We ran PBE+D3 on thallium(I) oxide (Tl2O) [No. 166] and found that its calculated minimum direct band gap is 0.429 eV.
When the (11-20) surface of rhombohedral Al4C3 [R-3m] (8.3 Å film) is calculated with B3LYP, the calculated minimum direct band gap is 2.379 eV.
We ran HSE06@PBE on the (001) surface of NaMgF3 [Pnma] (5.4 Å film) and found that its calculated minimum direct band gap is 7.821 eV.
We ran HSE06@PBE on a (100)-oriented ordered Cd0.5Hg0.5S surface [No. 31] (6.2 Å slab) and found that its calculated minimum direct band gap is 2.546 eV.
We ran HSE06@PBE on a 2D sheet of Ge1 Sb4 Sn1 Te8 [No. 10] (layer number N = 1) and found that its calculated minimum direct band gap is 1.016 eV.
We ran PBEsol on cesium hexafluorogermanate (Cs2GeF6) [No. 225] and found that its calculated minimum direct band gap is 6.084 eV.
We ran LAK on ordered GeS0.5Se0.5 [No. 11] and found that its calculated minimum direct band gap is 1.470 eV. In experiments on GeS0.5Se0.5 (alloy, Pnma), the smallest direct gap is 1.38 eV (polarised absorption and photoreflectance).
When a (010)-oriented ordered Zr0.5Ti0.5O2 surface [No. 7] (10.0 Å slab) is calculated with PBE, the calculated minimum direct band gap is 2.960 eV. Measurements on bulk Zr0.5Ti0.5O2 (alloy, Pbcn) find a band gap of 3.65 eV (diffuse reflectance at room temperature).
When B1 lead selenide is calculated with SCAN, the calculated minimum direct band gap is 0.475 eV. When it is measured, the smallest direct gap is 0.29 eV (rocksalt, 300 K).
When diamond cubic silicon [No. 227] is calculated with revTPSS, the calculated minimum direct band gap is 2.671 eV. When it is measured, the smallest direct gap is 3.4 eV (300 K).
We ran PBE0@PBE on a (0001)-oriented alpha-quartz germanium dioxide surface (9.5 Å slab) and found that its calculated minimum direct band gap is 6.266 eV. In the lab, bulk GeO2 (hexagonal, quartz type, P3121) shows a band gap of 6.6 eV.
When a (11-20)-oriented Al1 As1 In4 P4 surface [No. 160] (4.1 Å slab) is calculated with PBEsol, the calculated minimum direct band gap is 1.960 eV.
We ran HSE06@PBE on a slab cut parallel to the (0001) plane of silicon nitride (Si3N4) (thickness ≈ 7 Å, Sb substituted for the outermost N) and found that its calculated minimum direct band gap is 2.396 eV.
We ran HSE06@PBE on a (110)-oriented ordered Ge0.5Si0.5C surface [No. 122] (9.5 Å film with H-terminated surfaces) and found that its calculated minimum direct band gap is 3.089 eV.
When a sheet of 2H-SnS2 [P-3m1] (3 layers) is calculated with PBE0@PBE, the calculated minimum direct band gap is 3.232 eV. Experiment gives bulk SnS2 (P-3m1) a smallest direct gap of 2.88 eV (optical measurement).
When Hf1 Pb1 S3 [No. 62] is calculated with PBE, the calculated minimum direct band gap is 1.500 eV.
When hexagonal-diamond germanium [No. 194] is calculated with LAK, the calculated minimum direct band gap is 0.421 eV.
We ran PBE on 6H-zinc sulfide and found that its calculated minimum direct band gap is 2.035 eV. Experimentally, it has a band gap of 3.84 eV (6H).
We ran PBE+D3(BJ) on a 2D sheet of 6H-cadmium iodide [No. 156] (4 ML) and found that its calculated minimum direct band gap is 2.438 eV. As measured, CdI2 (P63mc) has a smallest direct gap of 3.8 eV (at an unstated temperature, by optical reflectivity, on a single crystal).
When a (010)-oriented ordered Cd0.75Zn0.25Te surface [No. 8] (4.5 Å slab) is calculated with r²SCAN, the calculated minimum direct band gap is 2.811 eV.
We ran PBE on a (11-20)-oriented ordered Sn0.5Ge0.25Si0.25 surface [No. 160] (4.3 Å film with H-terminated surfaces) and found that its calculated minimum direct band gap is 1.937 eV.
When ordered ZnS0.5Se0.5 [No. 160] is calculated with GLLB-SC, the calculated minimum direct band gap is 2.437 eV.
When zinc-blende GaN [F-43m] is calculated with PBE0@PBE, the calculated minimum direct band gap is 3.668 eV. As measured, GaN (F-43m) has a band gap of 3.3 eV (zincblende, 0 K, direct).
When a (110)-oriented B1 potassium chloride surface (20.3 Å slab) is calculated with HSE06, the calculated minimum direct band gap is 5.564 eV. In experiments on bulk KCl (rock-salt, Fm-3m), the band gap is 8.5 eV (approximate).